[vdW-DF2] Ba2ScAsS5O [I4mm]: calculated band gap = 0.00 eV
[PET-OMAD-S+D3(BJ) (machine-learned potential)] Ga2Al2As3Sb [C2]: elastic Debye temperature = 316.9 K
[r²SCAN] NaGaO2 [R-3m], (0001) plane strained biaxially by +1%: calculated band gap = 3.91 eV
[DFT-LDA] HfGeSi2O8 [Immm]: calculated smallest direct gap = 2.524 eV
[HSE] NaAgSe [Cmme]: calculated band gap = 2.85 eV
[HSE] Sr2CuInO3S [P4/nmm], (001) plane strained biaxially by -0.8%: calculated band gap = 2.03 eV; vs observed: unstrained Sr2CuInO3S (P4/nmm): band gap 2.29 eV (powder, diffuse reflectance)
[r²SCAN] CdHg5S4Te2 [P3m1], +3% strain along the [11-20] axis, no transverse cell relaxation: mean distance to the nearest neighbour = 2.642 Å, shortest distance from Hg to its first shell of neighbours = 2.569 Å, longest distance from Hg to its first shell of neighbours = 2.878 Å
[r²SCAN] CsCaLaCl6 [P312] (remark: doubtful): hole mass (harmonic mean over directions) = 2.105 m_e
[DFT-LDA] Ba2LuPO6 [Fm-3m]: energy of formation = -3.16 eV/atom
[DFT-LDA] N [C2221], at 3 GPa: volume = 13.0 Å³/atom
[PET-OMAD-S (machine-learned potential)] PtTe2 [Pa-3] (remark: without LO-TO splitting): top optical phonon = 161 cm-1
[r²SCAN] CrFeIr2 [I-4m2]: net moment = 1.21 μB/atom
[rVV10] NbSn2S2Se4 [P3m1]: density of states within about 0.2 eV of the Fermi level = 0.359 states/eV per atom
[DFT-LDA] Ni5Al3 [Cmmm], +3% biaxial strain in the (010) plane: density of states within about 0.2 eV of the Fermi level = 0.442 states/eV per atom, energy relative to the unstrained cell = 14.66 meV/atom, mean in-plane stress, positive in tension = 6.539 GPa
[SCAN+rVV10] SnSi3 [Cmcm]: volume = 23.2 Å³/atom
[Hartree-Fock] In4AlSb3P2 [Cm], +1% biaxial strain parallel to (001), zero out-of-plane strain (remark: doubtful: the k-mesh, or the interpolation on it, may be too coarse): calculated smallest direct gap = 5.848 eV